DFT results

formula	space group	system	experimental value	method	remark	result
Ca2Ni4AlSi3	C222	Ge_Si center (4-fold site), substituted fraction x = 1/9	-	LDA	-	density of states within about 0.4 eV of the Fermi level 0.623 states/eV per atom
VMo2CrN4(11-20) surface	P-6m2	4.1 Å thick film	-	r²SCAN+rVV10	doubtful	density of states within about 0.2 eV of the Fermi level 0.578 states/eV per atom
Nb8Zn2C4AsP	Imm2	-	-	PBEsol	-	volume 14.0 Å³/atom
Y3Sc2In3N8	Cm	V_N^0 center (site 4 of 8), vs. pure elements, 32 atoms/cell	-	MACE-MPA-0 (machine-learned potential)	-	formation energy 1.98 eV
Rh2Pt3(001) surface	I4/mmm	9.7 Å thick film	-	r²SCAN	-	work function 5.65 eV
Sc6AlN7	C2/m	(100) surface, 9.8 Å film	-	HSEsol	-	ionization potential 4.12 eV
TiCo2Al	Imm2	-	TiCo2Al (Fm-3m): formation enthalpy = -220 kJ/mol (powder, 298 K, high-temperature direct synthesis calorimetry)	r²SCAN	doubtful: it includes the strain energy of another functional's geometry	formation energy -0.32 eV/atom
CsPbTlBr6	P312	(11-20) surface, 15.1 Å film	-	PBEsol+D3(BJ)	-	ionization potential 6.56 eV
TaNi2Al5(100) surface	I4/mmm	3.9 Å thick film	-	SG4	-	density of states within about 0.2 eV of the Fermi level 0.525 states/eV per atom
Cu3Ni3Sb2	Fmmm	-	-	r²SCAN	-	mean distance from Cu to its 12 nearest neighbours 2.666 Å
ordered ZnS0.375Se0.5Te0.125	Pm	Sb_S center (site 1 of 3), substituted fraction x = 1/6	-	r²SCAN	doubtful: the moment doesn't fit the electron count, so bands are partly filled on this k-mesh	net spin moment of the cell 0.556 μB; largest spin moment on one atom 0.126 μB
Zr2Sn	I4/mcm	(101) surface, 8.7 Å film	-	HSE06	-	calculated band gap 0.00 eV
Mg2Hg2Pb3GeAs8	C2	-	-	r²SCAN0	doubtful: it includes the strain energy of another functional's geometry	energy of mixing from MgHgPb2As4 and MgHgGe2As4 in the I-4 structure 10.67 meV/atom
Ba2GaAl4Si3	P-4m2	neutral Ba-on-Ga antisite, 40-atom cell, from the pure elements	-	HSE06	doubtful: it includes the strain energy of another functional's geometry	formation energy 3.70 eV
B4P2AsSb	R3m	V_Sb^0 center, simulation box of 72 atoms	-	r²SCAN+D3(BJ)-ATM	-	calculated gap between filled and empty levels 0.102 eV
Li2ZnSi(0001) surface	P63/mmc	8.1 Å thick film	-	MS-PBEl	doubtful: it includes the strain energy of another functional's geometry	surface energy 0.38 J/m2
Lu4Zr3O12	P-1	vanadium-on-zirconium substitution (site 2 of 2), substituted fraction x = 1/6	-	r²SCAN+rVV10	doubtful: it includes the strain energy of another functional's geometry	substitution energy 3.94 eV
copper germanium sulfide (Cu2GeS3)	Imm2	Mg_Cu center, substituted fraction x = 1/10	-	r²SCAN	-	substitution energy -1.62 eV
AgNCO	P21/m	-	-	HSEsol	-	calculated widest gap near the Fermi level 3.324 eV; calculated gap between filled and empty levels 3.324 eV
Zr6PtPd(100) surface	I4/mmm	4.7 Å thick film	-	HSE12s	doubtful	density of states within about 0.2 eV of the Fermi level 0.749 states/eV per atom
Rh2O3(II)-type gallia(100) surface	-	3.7 Å thick film	-	vdW-DF-cx	-	ionization potential 6.54 eV
CoPd(10-11) surface	R-3m	9.1 Å thick film	-	PBEsol	-	magnetic moment 1.06 μB/atom
Y6Bi2Sb3Te	C2/m	neutral Y interstitial, 36-atom cell	-	r²SCAN	-	largest shift of a host atom 0.428 Å
Ga2PAs	R3	-	Ga2PAs (alloy, F-43m): band gap = 2.0 eV (300 K)	HSE06	-	calculated widest gap near the Fermi level 0.504 eV; calculated gap between filled and empty levels 0.504 eV